At the SevenNet-l3i5 (machine-learned potential) level, orthorhombic ordered In₀.₆₂₅Ga₀.₃₇₅ (Pmmm, #47) shows a ΔE_f of 0.04 eV/atom.
At the DFT (PBEsol) level, tetragonal intermetallic Ti₂Ag (I4/mmm, #139) shows a ΔE_f of -0.08 eV/atom. In the lab, it shows a formation enthalpy of -6.901 kJ/mol (powder, direct synthesis calorimetry).
According to DFT (PBE), trigonal HfTaAlC (hafnium tantalum aluminum carbide) (P3̄m1, #164) has a ΔE_f of -0.64 eV/atom.
At the MACE-MPA-0 (machine-learned potential) level, CaIrO2S (P4/mmm) shows a ΔE_f of -1.13 eV/atom.
According to PET-MAD-S 1.6 (machine-learned potential), hexagonal Pd₂CuSb (palladium copper antimonide) (P6̄m2, #187) has a ΔE_f of -0.12 eV/atom.
According to DFT (PBE), rhombohedral TiBiFe₂O₆ (titanium bismuth iron oxide) (R3, #146) (remark: doubtful: it includes the strain energy of another functional's geometry) has a ΔE_f of -1.66 eV/atom.
At the DFT (PBE) level, Li2Mn3C2 (Pbam) shows a ΔE_f of 0.06 eV/atom.
According to RPBE, tetragonal intermetallic Nb₄IrCu₃ (P4/mmm, #123) has a ΔE_f of -0.07 eV/atom.
According to DFT (PBE), cubic hafnium(IV) oxide has a ΔE_f of -3.48 eV/atom. In the lab, HfO2 (monoclinic, P21/c) shows a formation enthalpy of -1113 kJ/mol (298 K).
At the SevenNet-l3i5 (machine-learned potential) level, rhombohedral ScLu₂AlO₆ (scandium lutetium aluminum oxide) (R3, #146) shows a ΔE_f of -3.40 eV/atom.
According to DFT (PBE), BGaAlP3 (Imm2) has a ΔE_f of -0.28 eV/atom.
According to DFT (PBE), monoclinic Ti₃PtSi₄ (titanium platinum silicide) (Pm, #6) has a ΔE_f of -0.59 eV/atom.
At the r2SCAN+rVV10 level, TaNbN2 (P3m1) (remark: doubtful: it includes the strain energy of another functional's geometry) shows a ΔE_f of -0.99 eV/atom.
At the DFT-LDA level, tetragonal rubidium tantalate shows a ΔE_f of -2.95 eV/atom.
At the rVV10 level, hexagonal intermetallic Mg₆LuSc (P6̄m2, #187) shows a ΔE_f of -0.03 eV/atom.
According to DFT (PBE), orthorhombic intermetallic Ti₃Fe₄Al₄ (Immm, #71) has a ΔE_f of -0.16 eV/atom.